Formula & Symmetry & Case & Method & Remark & Net magnetic moment [μB per atom] & lab value \\
\hline
Nb-Fe-Mn compound Nb2FeMn & Fm-3m & - & HSE06 & - & 0.69 & - \\
Sr2MnSnO6 (strontium manganese tin oxide) & I4/m & - & SOGGA & - & 0.30 & - \\
Sr2IrBiO6 (strontium iridium bismuth oxide) & P-1 & in the unit cell of Ba2IrBiO6 & HSE06 & - & 0.20 & - \\
Mo-Co-Ni-Al compound MoCo2NiAl2 & I4mm & - & HSE06 & doubtful: it relaxed to a cell whose proportions differ from the given one's by over 8% & 0.61 & - \\
Ni-Au-Ag compound Ni3Au3Ag2 & Fmm2 & - & r2SCAN & doubtful & 0.20 & - \\
MgVI4 (magnesium vanadium iodide) & R-3m & +1.2% [11-20] uniaxial strain & HSE06+D3(BJ) & - & 0.50 & - \\
Y-Mn-Sn compound YMn2Sn2 & Fmmm & - & r2SCAN+rVV10 & - & 1.56 & - \\
Zr-Ir-Co-Al compound ZrIrCoAl & F-43m & - & PBEsol+SOC & - & 0.25 & - \\
Mg2Sc2MoWO8 & C2/m & -1.5% [010] uniaxial strain & r2SCAN+D3(BJ)-ATM & not the ground state & 0.00 & - \\
full-Heusler MnCo2Al & - & - & r2SCAN+SOC & - & 1.04 & saturation moment per atom 0.99 μB (polycrystal, 5 K, SQUID magnetometry) \\
FeBe3 & P4/mmm & +1.6% uniaxial strain along [110] & PBEsol & not the ground state & 0.00 & - \\
MoGaOI4 & C2 & - & TASK & - & 0.14 & - \\